According to SevenNet-l3i5 (machine-learned potential), TiNi₅ (Cmmm) (-1.5% biaxial strain in the (001) plane) has a strain energy E_s of 3.203 meV per atom and an average in-plane stress (tensile positive) of -3.114 GPa.
According to PET-MAD-S 1.6+D3(BJ) (machine-learned potential), C₁₇H₁₅NO₄ (P1) (+2% biaxial strain in the (001) plane) has a volume per atom of 10 Å^3/atom. Experimentally, unstrained C17H15NO4 (P1) has a volume of 10.02 Å³/atom (293 K, diffraction).
At the PBEsol level, CdAg₃ (P6₃/mmc) (+1.5% biaxial strain in the (0001) plane) shows a theoretical bandgap energy of 0.0 eV.
At the r2SCAN-L level, BAl₂P₂As (P3m1) shows a volume per atom of 18 Å^3/atom.
At the r²SCAN level, CoInAl₄ (Pm) shows a theoretical bandgap energy of 0.0 eV.
According to HSE06+D3(BJ), C₁₆H₁₂N₂O₈PtS₄ (P1̄) (remark: doubtful: the cell isn't fully relaxed) has an effective mass of electrons of 1.45 m0.
According to rVV10, Mg2CdZnS4 (Cm) has a theoretical smallest valence-to-conduction band gap at the same k-point of 1.934 eV.
According to PET-MAD-S 1.6 (machine-learned potential), CaTiF6 (Fm-3m) (+2% biaxial strain in the (001) plane, other dimensions held) has a strain energy E_s of 7.459 meV per atom and an average in-plane stress (tensile positive) of 3.182 GPa.
According to HISS, ScCuTe₂ (R3̄m) has a volume per atom of 25 Å^3/atom.
According to rev-vdW-DF2, molybdenum diselenide (R3̄m) has a density of states within about 0.2 eV of the Fermi energy of 0.352 states/eV per atom.
At the r²SCAN level, SrPbSnO₄ (Cmcm) (remark: doubtful) shows a harmonic average of the effective mass of holes over crystal directions of 1.174 m0.
According to MACE-MPA-0 (machine-learned potential), Y₃FeIn₅ (P6̄2m) (remark: not the ground state) has a volume per atom of 24 Å^3/atom.